[r2SCAN+U] NaTi7V7O24(SO4) (P1): computed band gap = 1.14 eV
[DFT-HSE06] Y2HfTe4S (Pnma): computed band gap = 1.25 eV
[DFT-r2SCAN] V2B2C (R-3m): computed band gap = 0.00 eV
[DFT-HSE06] Ba4Bi6O19 (I23): computed band gap = 0.98 eV
[DFT-r2SCAN] IrPt7Si4 (P-43m): computed band gap = 0.00 eV
[r2SCANh] BeAl7Ta16O48 (Cmmm): computed band gap = 1.29 eV
[DFT-HSE06] BaSr2Cu2Sc2O5Te2 (I4/mmm): computed band gap = 2.75 eV
[DFT-HSE06] Ba2ThSn2P4 (P-3m1): computed band gap = 0.27 eV
[DFT-HSE06] SnP2O7 (P212121): computed band gap = 5.67 eV
[DFT-HSE06] Nd2Si2O7 (P-1) (remark: 4f levels left out): computed band gap = 6.56 eV
[DFT-HSE06] Ba8As2S5 (I4/mmm): computed band gap = 0.00 eV
[DFT-HSE06] rhombohedral Ca3SiO5 (R3m): computed band gap = 4.82 eV
[DFT-HSE06] CsAlGeO4 (P21): computed band gap = 5.55 eV
[DFT-r2SCAN] TlIn3As2P2 (Cmm2): computed band gap = 0.00 eV
[r2SCANh] CaLu2O4 (Fd-3m): computed band gap = 5.18 eV
[DFT-r2SCAN] CsRb5BaBi4Zr4O18 (P2/m): computed band gap = 3.03 eV
[DFT-HSE06] alpha-PbO2-type SnO2 (Pbcn): computed band gap = 3.21 eV; vs lab value: SnO2 (Pbcn): band gap = 3.74 eV (film, optical transmission)
[DFT-HSE06] Ca3V12O29(BO3) (P1): computed band gap = 1.98 eV
[r2SCAN+rVV10] InAs5O9 (P-3): computed band gap = 2.94 eV
[DFT-r2SCAN] Pd5AgBe4 (P4/mmm): computed band gap = 0.00 eV
[DFT-r2SCAN] Hf4Ta3Hg2B12 (P-3m1): computed band gap = 0.00 eV
[DFT-HSE06] Tl3InZr2O10 (P-1): computed band gap = 2.32 eV
[DFT-HSE06] CdTiO3 (R3c): computed band gap = 4.11 eV; vs lab value: CdTiO3 (Pnma): band gap = 2.8 eV (powder, diffuse reflectance)
[DFT-HSE06] Sr2NdN2Cl (P-3m1) (remark: 4f levels left out): computed band gap = 1.99 eV